{"formula": "NaInBiH", "sg": "P63mc, No. 186", "xc": "r²SCAN", "harmonic mean of the directional hole effective masses [m0]": 0.102}
{"formula": "Ca4RhSn3", "sg": "Pmm2, No. 25", "xc": "SevenNet-l3i5 (machine-learned potential)", "incompressibility [GPa]": 37}
{"formula": "SnPt2S4Se2", "sg": "P3m1", "case": "+0.75% biaxial strain in the (0001) plane", "xc": "HSE06+D3", "calculated minimum direct band gap [eV]": 1.649, "strain energy per atom [meV atom⁻¹]": 1.389, "mean in-plane stress σ∥ (positive = tensile) [GPa]": 1.429}
{"formula": "monoclinic NiWO4", "case": "spin spiral, turn angle 90°", "observed": "NiWO4 (wolframite, P2/c): band gap = 2.97 eV", "xc": "HSEsol", "calculated band-gap energy [eV]": 3.62}
{"formula": "CSe2", "sg": "P42/mnm, No. 136", "case": "P42/mnm starting geometry", "xc": "r²SCAN+D3(BJ)", "volume [Å3/atom]": 30.7}
{"formula": "triclinic Mg2V2O7", "case": "(001) biaxial strain, ε∥ = +3%, ε⊥ = 0", "xc": "M06-SX", "calculated band-gap energy [eV]": 5.23}
{"formula": "TiV4Nb", "sg": "F-43m, No. 216", "xc": "GGA-PBEsol", "D_calc [g/cc]": 6.574, "average nearest-neighbor distance ⟨dNN⟩ [Å]": 2.627, "a-axis lattice constant [Å]": 7.035, "mean distance between the niobium site and the 16 closest atoms [Å]": 2.949}
{"formula": "VFePdNi", "sg": "P2/m, No. 10", "xc": "r²SCAN", "remark": "doubtful", "electronic DOS in a window of about ±0.2 eV centered on the Fermi energy [states/eV per atom]": 0.694, "average band velocity magnitude at EF [10⁵ m/s]": 3.037, "near-EF spin polarization [%]": -18.11, "Hill shear modulus [GPa]": 86.92, "Young's modulus (Voigt–Reuss–Hill average) [GPa]": 221.0, "maximum local spin moment [Bohr magnetons]": 3.134}
{"formula": "CrAsSiO", "sg": "Pmmn, No. 59", "case": "↑↑ spin arrangement", "xc": "PBEsol+SOC", "remark": "doubtful", "electronic DOS in a window of about ±0.4 eV centered on the Fermi energy [states/eV per atom]": 0.360}
{"formula": "C22H2F10O2S3", "sg": "P-1, No. 2", "xc": "HISS", "calculated minimum direct band gap [eV]": 2.753}
{"formula": "Ga2Al4P5As", "sg": "P3m1", "case": "-3% biaxial strain in the (0001) plane", "xc": "GGA-PBEsol", "median optical transition energy E_med [eV]": 4.589, "strain energy per atom [meV atom⁻¹]": 22.93, "mean in-plane stress σ∥ (positive = tensile) [GPa]": -6.064}
{"formula": "UGa2", "sg": "P6/mmm", "observed": "formation enthalpy = -121 kJ/mol (give or take 0.062, at 298 K, by liquid gallium solution calorimetry)", "xc": "GGA-PBEsol", "remark": "doubtful: the cell's symmetry or starting geometry may have kept it from a lower structure", "E_f [eV/atom]": -0.15}